DFT results

1. manganese sulfide MnS (#119), under biaxial strain of +2% in the (001) plane: PBEsol average volume per atom 19.5 Å³ per atom; vs measured: unstrained MnS (F-43m): volume 21.95 Å³/atom (diffraction)